First-principles data

formula & symmetry & case & method & remark & result & lab value \\
\hline
Pb2Sn4Te3Se3 & C2/m & - & MS-PBEl & doubtful: it includes the strain energy of another functional's geometry & energy relative to the composition-weighted average of PbSn$_{2}$Te$_{3}$ and PbSn$_{2}$Se$_{3}$ in their Immm forms 14.85 meV per atom & - \\
Mg$_{2}$Cd$_{3}$S$_{5}$ & #166 & - & r²SCAN & without LO-TO splitting & maximum zone-center phonon frequency (no LO-TO splitting) 361 cm⁻¹ & - \\
ScInAl$_{2}$N$_{4}$ & #160 & +0.5% isotropic strain within the (0001) plane & PBEsol on HSE06 bands + SOC & - & directionally averaged electron mobility at room temperature 140.8 cm2/V·s; 300 K electron mobility averaged within the strain plane 156.2 cm2/V·s; μ$_{e}$ at room temperature (⊥ strained plane) 109.8 cm2/V·s; hole mobility at room temperature averaged over x, y and z 92.73 cm2/V·s; mean mobility of holes parallel to the strained plane at room temperature 42.21 cm2/V·s; hole mobility μ$_{h}$ normal to the plane of strain at room temperature 193.8 cm2/V·s & - \\
KNa2BN2 & I4/mmm & - & TASK & - & computed min. direct gap 4.846 eV & - \\
Fr2Tl3InCl6 & Amm2 & - & r2SCAN+SOC & doubtful: the cell and its end members may not have kept one structure & energy relative to the composition-weighted average of FrTl$_{2}$Cl$_{3}$ and FrIn$_{2}$Cl$_{3}$ in their I4/mmm forms -6.467 meV per atom & - \\
SbOCl & #129 & - & SevenNet-0+D3(BJ) (machine-learned potential) & doubtful: it relaxed to a cell whose proportions differ from the given one's by over 8% & volume per atom 16.9 A^3/atom & SbOCl (P21/c): volume 22.66 Å³/atom (diffraction) \\
Cu$_{2}$AlSi & #225 & - & r²SCAN & - & volume per atom 13.0 A^3/atom & - \\
Al$_{6}$Pb$_{5}$ & #167 & - & GGA-PBEsol & without LO-TO splitting & maximum zone-center phonon frequency (no LO-TO splitting) 288 cm⁻¹ & - \\
PbCl$_{2}$ & #11 & +1.5% isotropic strain within the (100) plane & GGA-PBEsol & - & computed band gap 3.29 eV & unstrained PbCl2 (orthorhombic, Pnma): band gap 4.86 eV (5 K, from n=1 and n=2 excitons, assumed hydrogenic, exciton series) \\
Nb$_{3}$Al$_{5}$As & #5 & - & HSE06 & - & bulk modulus K 143 GPa & - \\
HfTa$_{2}$Nb$_{3}$C$_{6}$ & #99 & - & SCAN+rVV10 & - & density of states within about 0.4 eV of the Fermi energy 0.324 states/eV per atom & - \\
InSbS$_{3}$ & #31 & - & mTASK & - & m$_{e}$* 0.45 m_0 & - \\
AgNiTe$_{2}$ & #166 & - & HSE06 & - & density of states within about 0.2 eV of the Fermi energy 0.484 states/eV per atom; Fermi-surface average of v$_{F}$ 6.341 10⁵ m/s & - \\
CdHgSe2 & R3m & - & LDA & - & computed band gap 0.00 eV & - \\
A15 V3Au & Pm-3n & - & SCAN+rVV10 & - & density of states within about 0.4 eV of the Fermi energy 1.327 states/eV per atom & - \\
BaCaBiAsO$_{6}$ & #146 & - & HSE06 & - & enthalpy of formation -1.96 eV per atom & - \\